Computed values

Crystal	Symmetry	System	Method	Result	expt.
Ba3MnFeO5(OH)2	P1	-	r2SCAN+rVV10	largest atomic moment 3.58 μB; magnetisation 0.00 T; size of the spin polarisation at Fermi level 0.0 %; lead of parallel spins over the best other order -140 meV per magnetic atom	-
LaOs₂P₂	#139	-	DFT (PBE)	density 10.66 g/cm³; energy above competing phases 22 meV/atom; cohesive energy 6.38 eV/atom; states at Fermi level 0.59 per eV per atom	-
Sr2ScTaO6	I4/m	-	DFT (r2SCAN)	net moment 0.00 μB/atom	-
K2AgTaS4	Fddd	-	DFT (PBE)	volume 29.2 Å³/atom	volume = 27.69 Å³/atom (diffraction)
GeP (germanium monophosphide)	#225	-	r2SCAN+D4	energy of formation 0.13 eV/atom	GeP (C2/m): formation enthalpy = -21 kJ/mol (298.15 K)
Cs₂BaCl₄	#122	-	DFT (PBE)	energy of formation -2.24 eV/atom	-
CrSCl	Pmmn	-	r2SCAN+rVV10	volume 19.9 Å³/atom	-
Hf₂Co₂SbAs	#115	-	hybrid DFT (HSE06)	calculated least direct gap 1.61 eV	-
LiAgI₂	#141	-	hybrid DFT (HSE06)	calculated least direct gap 3.67 eV	-
SrYFeO₄	#51	-	r2SCAN+U	net moment 0.00 μB/atom	-
PtO₂ (platinum(IV) oxide)	#12	-	DFT (r2SCAN)	density 11.25 g/cm³; energy above competing phases 28 meV/atom; cohesive energy 4.38 eV/atom	PtO2 (phase not stated): density = 10200 kg/m³ (298 K)
Ac₂S₃ (actinium(III) sulfide)	#206	non-spin-polarized	hybrid DFT (HSE06)	volume 33.5 Å³/atom	-
CaSc2S4	Pnma	-	DFT (r2SCAN)	net moment 0.00 μB/atom	-
Li₈Ga₃	#166	-	DFT (r2SCAN)	net moment 0.00 μB/atom	-
Li₂MoO₄ (dilithium molybdate)	#121	-	DFT (r2SCAN)	density 3.10 g/cm³; cohesive energy 5.14 eV/atom	Li2MoO4 (R-3): density = 3.03 g/cm³ (single crystal)
Rb2MgCrF6	Pmc21	-	r2SCAN+U	largest atomic moment 3.10 μB; magnetisation 0.00 T; lead of parallel spins over the best other order -2 meV per magnetic atom	-